DFT results

| compound | space group | case | theory | remark | result | experiment |
|---|---|---|---|---|---|---|
| Ba3Ti2SnO9 | Cmmm | +1.5% biaxial strain in the (010) plane | PBE+U | - | theoretical smallest direct gap 2.761 eV | - |
| Zr₆TiGeO₁₆ | C2 | - | rigid-ion Morse (force field) | without LO-TO splitting | highest zone-center phonon 912 cm⁻¹ | - |
| RbCl3 | I4/mmm | - | PBEsol | - | formation energy -0.6 eV per atom | - |
| Cu2InScO4 | P-3m1 | - | PBEsol | - | bulk modulus 142 GPa | - |
| La₂NiMnS₆ | Fm3̄m | pressure: 5 GPa | PET-OMat-S (machine-learned potential) | - | volume 18 Å³ per atom | - |
| AsSb₃ | Cm | +1% biaxial strain in (100), no Poisson relaxation | rVV10 | doubtful | density of states within about 0.2 eV of the Fermi level 0.066 states/eV per atom | - |
| MgZn₅O₆ | R3 | under biaxial strain of -3% in the (101̄0) plane | MACE-MPA-0+D3(BJ) (machine-learned potential) | - | volume 12 Å³ per atom | - |
| PtNi₃Si₄ | Pm | pressure: 5 GPa | revPBE | - | density of states within about 0.2 eV of the Fermi level 0.285 states/eV per atom | - |
| MgCu₂GeTe₄ | I4̄ | - | PET-OMat-S (machine-learned potential) | - | shear modulus (Hill average) 18.47 GPa; Young's modulus (Hill average) 48.74 GPa; elastic constant C11 60.99 GPa; elastic constant C12 36.93 GPa; elastic constant C13 37.24 GPa; elastic constant C33 60.59 GPa | - |
| NaMnBi | P4/nmm | - | TASK | - | magnetic moment 0.0 μB per atom | - |
| ordered CuS₀.₅Se₀.₅ | P3m1 | under biaxial strain of -3% in the (100) plane | PBEsol | - | lattice constant c 16.40 Å; density 5.733 g/cm³; mean distance to the nearest neighbour 2.269 Å; shortest distance from Cu to its first shell of neighbours 2.257 Å; longest distance from Cu to its first shell of neighbours 2.935 Å; strain normal to the (100) plane 4.032 % | - |
| 2H-SiC | P63mc | +1.2% uniaxial strain along [1-100] | EDIP (force field) | - | energy relative to the unstrained cell 1.739 meV/atom; uniaxial stress, positive in tension 4.506 GPa | - |
| HfZrSi₂O₈ | P2 | - | PBEsol | - | theoretical band gap 3.3 eV | - |
| tungsten mononitride | P6₃mc | -3.6% biaxial strain in (0001), no Poisson relaxation | PBE | without LO-TO splitting | highest zone-center phonon 797 cm⁻¹ | - |
| Mn₃PtNi₈ | C2/m | - | r2SCAN | - | density of states within about 0.4 eV of the Fermi level 0.582 states/eV per atom; spin polarisation near the Fermi level -21.29 %; largest spin moment on one atom 3.516 μB | - |
| hcp Al | P63/mmc | -2.4% biaxial strain in the (0001) plane | PBEsol | - | volume 16 Å³ per atom | unstrained Al (Fm-3m): volume = 16.41 Å³/atom (diffraction) |
| TaP₂SbO₁₀ | P4mm | - | PBE | doubtful: it includes the strain energy of another functional's geometry | formation energy -1.4 eV per atom | - |
| hexagonal boron nitride | - | pressure: 6 GPa | rev-vdW-DF2 | - | volume 8 Å³ per atom | BN (P63/mmc) at ambient pressure: volume = 9.04 Å³/atom (diffraction) |
| ScTaO4 | P-4m2 | on the lattice of YTaO4 | PBE0 | - | theoretical smallest direct gap 4.966 eV | - |
| LiCuCl2 | R-3m | at 6 GPa | HSE06 | - | theoretical smallest direct gap 4.715 eV | - |
| MoTiTe₄ | P4/mmm | under biaxial strain of +1.5% in the (001) plane | r2SCAN | - | density of states within about 0.2 eV of the Fermi level 0.507 states/eV per atom; spin polarisation near the Fermi level 35.37 %; largest spin moment on one atom 1.883 μB | - |
| anatase-type zirconium oxide | I4₁/amd | - | PBEsol | - | lowest optical phonon at the zone centre (negative if imaginary) 125.4 cm⁻¹ | - |
| AsSbSeTe₂ | R3m | - | optB88-vdW | - | formation energy -0.1 eV per atom | - |
| TaNbCN | Pmm2 | under biaxial strain of +2.4% in the (010) plane | PET-OMat-S (machine-learned potential) | - | energy relative to the unstrained cell 26.38 meV/atom; mean in-plane stress, positive in tension 15.05 GPa | - |
| TaMo₃S₈ | P6̄m2 | - | GFN1-xTB (tight binding) | doubtful: it relaxed to a cell whose proportions differ from the given one's by over 8% | volume 18 Å³ per atom | - |
| TiGeO4 | P-4m2 | on the lattice of HfGeO4 | revPBE | - | theoretical band gap 1.1 eV | - |
| Co₃Te₄ | Fd3̄m | under biaxial strain of +2% in the (001) plane | SevenNet-l3i5 (machine-learned potential) | - | volume 22 Å³ per atom | - |
| indium(II) telluride | P6₃/mmc | uniaxially strained by +0.75% along [112̄0] | PBE+D3(BJ) | - | theoretical band gap 0.2 eV | InTe (P63/mmc): band gap = 1.8 eV (film, 2 layers, scanning tunnelling spectroscopy) |
| NaLiAsPN₄ | I4̄ | uniaxially strained by -0.75% along [001] | PBEsol | doubtful | hole mass (harmonic mean over directions) 1.341 m_e | - |
| CsCl-type MgAg | - | - | LAK | - | volume 19 Å³ per atom | volume = 18.16 Å³/atom (diffraction) |
| Pt₃PdGe₂Si₂ | Pm | under biaxial strain of +1% in the (001) plane | SevenNet-0 (machine-learned potential) | - | energy relative to the unstrained cell 0.951 meV/atom; mean in-plane stress, positive in tension 0.908 GPa | - |
| Ga5P3As2 | R3m | -2.25% biaxial strain in the (0001) plane | GW (G₀W₀@PBE) | - | theoretical band gap 1.5 eV | unstrained GaAs0.4P0.6 (alloy, F-43m): band gap = 2.1 eV (300 K) |